First-principles data

DFT-HSE06 gives Cu3AlGa2O6 (space group C2/m) a computed minimum direct energy gap of 2.808 eV.
TM predicts that In1 Li1 S2 (space group R3̄m) has a computed minimum direct energy gap of 2.105 eV. Experiment gives In1 Li1 S2 (Pna21) a band gap of 3.59 eV (298 K).
r2SCAN+D3(BJ) predicts that Ag2 O4 U1 (space group I4/mmm) has a computed minimum direct energy gap of 1.789 eV.
DFT-PBEsol predicts that Ba1 Se4 Tl2 (space group Cccm) has a computed minimum direct energy gap of 1.182 eV.
evGW0@r2SCAN predicts that In3 O6 Sc1 (space group R3̄) has a computed minimum direct energy gap of 3.702 eV.
PBE0 predicts that In2Ga3P4Sb (space group R3m) (-1.6% biaxial strain in the (0001) plane) has a computed minimum direct energy gap of 1.017 eV, an E(ε) − E(0) of 6.313 meV atom⁻¹ and an average in-plane stress (tensile positive) of -2.671 GPa.
EV93 gives Bi1 F1 O2 Pb1 (space group P2₁/m) (+1.5% strain along the [001] axis, no transverse cell relaxation) a computed minimum direct energy gap of 2.750 eV.
DD-PBE0 gives Cl6 Ga1 In2 Na1 (space group R3̄) a computed minimum direct energy gap of 4.908 eV.
HLE17 gives C1 Ge1 Pt2 Zr2 (space group R3m) a computed minimum direct energy gap of 0.332 eV.
CAM-B3LYP predicts that F1 La1 Se1 (space group R3̄m) (fixed LaSF cell) has a computed minimum direct energy gap of 6.520 eV. In experiments on unstrained F1 La1 Se1 (P4/nmm), the band gap is 2.2 eV.
DFT-HSE06 gives HfSn2O6 (space group P-31m) (+1.2% uniaxial strain along [0001]) a computed minimum direct energy gap of 4.898 eV, an E(ε) − E(0) of 0.907 meV atom⁻¹ and a stress along the uniaxial loading direction (positive for tension) of 2.023 GPa.
DFT-HSE06 gives B3 N2 P1 (space group Imm2) (+2.4% isotropic strain within the (100) plane) a computed minimum direct energy gap of 1.248 eV.
DFT (LDA) predicts that F1 H1 O1 (space group P2₁2₁2₁) (P = 4 GPa) has a computed minimum direct energy gap of 3.324 eV.
DFT-HSE06 predicts that Ga2 Se6 Zn3 (space group R3) (+2% strain along the [0001] axis, no transverse cell relaxation) has a computed minimum direct energy gap of 2.226 eV.
r2SCAN+D3(BJ)-ATM gives BaAu2SiSe2Te2 (space group C2) a computed minimum direct energy gap of 0.907 eV.
vdW-DF-C09 predicts that Ga1 O4 V1 (space group I4̄) has a computed minimum direct energy gap of 3.848 eV.